Computed values

## G-phase Ti6Co7Al16
DFT (r2SCAN) results
mean atomic volume: 13.8 Å^3/atom

## ilmenite-type MgSnO3
hybrid DFT (HSE06) results
calculated energy gap: 4.51 eV
observed: MgSnO3 (phase not stated): optical gap 3.38 eV (film, direct allowed, spray-deposited from 1:1 Mg:Sn solution, annealed at 500 C, Tauc plot)

## layered LiTiO2 in R-3m, rhombohedral
DFT (r2SCAN) results
bulk modulus K: 131 GPa

## Co3TeO6 in R3, rhombohedral
r2SCAN+U+rVV10 results
mean atomic volume: 10.7 Å^3/atom
observed: Co3TeO6 (C2/c): volume 11.28 Å³/atom (292 K, diffraction)

## LiSbS2 in Pnma
DFT (r2SCAN) results
calculated minimum direct energy gap: 1.92 eV

## HfZr2N3 in I4/mmm, (112) surface
r2SCAN+rVV10 results
work function Φ: 2.50 eV

## Nb2Sn2C in R-3m, (0001) surface
r2SCAN+rVV10 results
work function Φ: 5.11 eV

## Nd2Ir2O7 in Imm2, no spin
DFT (r2SCAN) results
mean atomic volume: 12.7 Å^3/atom

## Ba3CaMgSi2N6 in Cc, monoclinic, gap: HSE06, wavelength: 589, thickness: 500
an independent-particle absorption spectrum (r2SCAN, shifted to HSE06's gap) results
calculated absorption onset relative to the band gap: 0.47 eV
n(589 nm): 2.35
birefringence value (Δn) at λ = 589 nm: 0.033

## LiMg2Al9Sb8Te4 (110) surface in I222, orthorhombic
r2SCAN+rVV10 results
surface energy σ: 0.66 J m-2

## ordered Cd0.125Zn0.875P2 in C2, monoclinic
r2SCAN+rVV10 results
decomposition energy ΔEd (compound minus competing phases): 6 meV/atom

## PaGe2 in Fddd, orthorhombic
DFT (r2SCAN) results
ΔEf: -0.25 eV per atom

## MnCo2Ni2Al5 in R-3m, (11-20) surface
DFT (r2SCAN) results
work function Φ: 4.71 eV

## Rb2BaAu4 in Immm, orthorhombic
DFT (r2SCAN) results
magnetic moment: 0.00 μB per atom

## La4Ir11 in P-3m1, trigonal
revTPSS results
ΔEf: -0.40 eV per atom

## Zr3CuS in Cmcm, orthorhombic
DFT (r2SCAN) results
mean atomic volume: 19.2 Å^3/atom

## Ca7MgV4O12 in P3m1, trigonal
hybrid DFT (HSE06) results
maximum local magnetic moment: 2.22 μ_B
saturation magnetization: 0.00 T
E(lowest non-FM order) − E(FM): -116 meV per magnetic atom

## RbHf2S4 in P21/m, monoclinic
DFT (r2SCAN) results
modulus of elasticity in shear: 22 GPa
E: 56 GPa

## MgPt2Al2 in P-3m1, trigonal
DFT (r2SCAN) results
magnetic moment: 0.00 μB per atom

## Y11MnGa20O48 in C2, monoclinic
r2SCANh results
ΔEf: -2.76 eV per atom

## Ag5AlS4 in I-4, tetragonal, element: Ag, temperature: 600, vacancies: 0
PET-MAD corrected by r2SCAN, by classical dynamics results
remark: from a line fitted to a curved Arrhenius plot
Ag diffusion activation energy Ea (pristine crystal, MD with a DFT-corrected MLIP): 0.66 eV

## CoHfN2 in P3m1
DFT (r2SCAN) results
bulk modulus K: 195 GPa

## CaSc2O4 in Cmcm, orthorhombic
DFT (r2SCAN) results
bulk modulus K: 162 GPa

## Zr20Sb12N3Te in P-31m
DFT (r2SCAN) results
mean atomic volume: 20.8 Å^3/atom